When Ag2MoO4 (Fd-3m) is measured, the highest zone-centre phonon is 872 cm⁻¹ (powder, 295 K, micro-Raman). PET-MAD, harmonic, on a structure that the potential relaxed and DFT didn't predicts that Ag2MoO4 (space group Fd-3m) (remark: without LO-TO splitting) has a highest Γ-point phonon frequency of 848 cm^-1.
As measured, TiNiSn (F-43m) has a Debye temperature of 417 K (calorimetric, low-temperature specific heat). BLYP gives half-Heusler titanium nickel stannide a longitudinal sound velocity of 5.26 km s⁻¹, a transverse sound velocity vt of 2.94 km s⁻¹ and a TD of 370 K.
Experiment gives TbB4 (P4/mbm) a volume of 10.25 Å³/atom (diffraction). vdW-DF2 predicts that terbium tetraboride (TbB4) (space group P4/mbm, #127) has an average volume per atom of 10.5 Å^3/atom.
Experimentally, Co2FeSi (Fm-3m) has a = 5.64 Å (bulk). r2SCAN+D3 predicts that Heusler Co2FeSi has a cell parameter a of 5.576 Å.
Experiment gives MnV2O4 (Fd-3m) an ordered moment of 4.2 μB (for Mn, roughly, at 5 K, by neutron diffraction, on a powder) and an ordered moment of 1.3 μB (for V, roughly, at 5 K, by neutron diffraction, on a powder). vdW-DF2 gives MnV2O4 (space group Fd-3m) a Mn spin moment of 3.79 μB and a V spin moment of 1.43 μB.
Experiment gives PdH (Fm-3m) a = 4.085 Å (fcc). r2SCANh gives rock-salt palladium monohydride a cell parameter a of 4.091 Å.
vdW-DF-cx gives RbBa2P5O15 (space group Pc) a formation enthalpy of -2.54 eV atom⁻¹.
DFT-r2SCAN predicts that B2 ZrRu (space group Pm-3m, #221) has a cohesive energy E_coh of 6.71 eV atom⁻¹.
Experiment gives Ag2GeS3 (Cmc21) a volume of 22.06 Å³/atom (diffraction). DFT-r2SCAN gives Ag2GeS3 (space group Cmc21, #36) an average volume per atom of 22.4 Å^3/atom.
When SrGe2 (P-3m1) is measured, a = 4.104, c = 5.165 Å (experimental value quoted from Evers et al.). DFT-r2SCAN gives SrGe2 (space group P-3m1) a cell parameter a of 4.124 Å and a c of 5.166 Å.
In experiments on Mg3Bi2 (P-3m1), the shear modulus is 13.4 GPa (resonant ultrasound spectroscopy) and the Young's modulus is 36 GPa (by resonant ultrasound spectroscopy). rev-vdW-DF2 gives alpha-Mg3Bi2 (space group P-3m1) a G_iso of 15.8 GPa, an orientation-averaged Young's modulus of 41.4 GPa, a Poisson coefficient ν in the isotropic approximation of 0.315, a c11 of 62.0 GPa, a c12 of 32.3 GPa and a c13 of 19.2 GPa.
In experiments on RhSb3 (Im-3), the volume is 24.59 Å³/atom (diffraction). r2SCAN0 gives skutterudite rhodium triantimonide an average volume per atom of 24.5 Å^3/atom.